DFT results

At the r2SCAN level, Mn2AgSnS4 in I-4 (remark: doubtful) shows a net magnetic moment of 0.00 μB/atom.

At the N12 level, VNiCoGa in F-43m (on the lattice of VIrCoGa) shows a net magnetic moment of 0.29 μB/atom.

According to PBEsol, V2Bi5O12 in C2/m (no spin) has an energy relative to the ferromagnetic start of 52.64 meV per V atom.

According to HSE06, SrO in P63/mmc has a theoretical smallest direct gap of 4.521 eV and a median energy of the optical transitions of 10.52 eV. Experimentally, SrO (phase not stated) has a smallest direct gap of 5.79 eV (2 K, at X).

At the HSE06 level, LiBrI6 in R-3m shows a mean electron effective mass of 0.19 m_e.

According to PET-OMat-S (machine-learned potential), NbMoSi2C4 in P3m1 (P3m1 order with 10% unlike pairs) has an energy relative to the P3m1 order with 40% unlike pairs of -96.54 meV/atom.

At the PBEsol+SOC level, Li2RuBr6 in R-3 shows a net magnetic moment of 0.22 μB/atom.

At the HSE06 level, Tl2Te in P-3m1 (+4.5% biaxial strain in the (0001) plane) shows a lattice constant c of 5.248 Å, a density of 7.744 g/cm³, a mean distance to the nearest neighbour of 3.301 Å, a shortest distance from Tl to its first shell of neighbours of 3.301 Å, a longest distance from Tl to its first shell of neighbours of 3.589 Å and a strain normal to the (0001) plane of -6.843 %.

According to AM05, Sr2MgPd4Sb3 in P-4m2 (remark: doubtful: it includes the strain energy of another functional's geometry) has a formation energy of -0.80 eV/atom.

At the SevenNet-0 (machine-learned potential) level, B3AlNP3 in Amm2 shows an elastic Debye temperature of 603.7 K.

At the HSE06 level, NaMg2AlSeS3 in Cm (-2% biaxial strain in the (010) plane) shows a theoretical smallest direct gap of 4.268 eV, an energy relative to the unstrained cell of 3.339 meV/atom and a mean in-plane stress, positive in tension of -1.044 GPa.

According to HSE06, ScNiLiAl in F-43m (remark: without LO-TO splitting) has a highest zone-center phonon frequency of 439 cm-1.

At the mBEEF level, Sr2Ga2Bi in Cmmm (on the lattice of Sr2Sn2Bi) shows a density of states within about 0.2 eV of the Fermi level of 0.591 states/eV per atom.

According to PBEsol, CoPt2Ni9 in P-3m1 has a net magnetic moment of 0.68 μB/atom.

According to PBEsol, MnPd11 in Immm (spins ferromagnetic) has a formation energy of -0.06 eV/atom.

According to MACE-MPA-0 (machine-learned potential), Ga2Hf2O7 in C2/m (remark: without LO-TO splitting) has a highest zone-center phonon frequency of 764 cm-1.

According to LDA+U, RbCrS2O8 in P-3 has a net magnetic moment of 0.25 μB/atom. As measured, it has a saturation moment per atom of 0.25 μB (powder, 1.8 K, magnetisation against field).

According to PBEsol, α-Sr2VO4 (-1% biaxial strain in the (100) plane) has a net magnetic moment of 0.12 μB/atom.

At the PBEsol level, LaMnPtGe2 in I-4m2 (-3% biaxial strain in the (001) plane) shows a lattice constant a of 4.084 Å, a lattice constant c of 10.87 Å, a density of 9.788 g/cm³, a mean distance to the nearest neighbour of 2.619 Å, a shortest distance from Mn to its first shell of neighbours of 2.482 Å and a longest distance from Mn to its first shell of neighbours of 2.482 Å.

According to WC, Sc4AgCu2Zn in R-3m has a density of states within about 0.2 eV of the Fermi level of 0.774 states/eV per atom.

At the PBEsol+SOC level, Co2CuIn2 in I4/mmm (-2.4% uniaxial strain along [100]) shows a net magnetic moment of 0.59 μB/atom.

At the r2SCAN level, Ir5Pd in P4/mmm shows a density of 20.52 g/cm³, a mean distance to the nearest neighbour of 2.698 Å, a lattice constant a of 2.728 Å, a lattice constant c of 11.61 Å and a mean distance from the Pd site to its 12 nearest neighbours of 2.761 Å.

At the r2SCAN level, RbHSe in P21/m shows a volume of 29.4 Å³/atom.

At the r²SCAN+D3(BJ) level, C5H4N2Se2 in P21/m (at 0.5 GPa) shows a volume of 11.5 Å³/atom.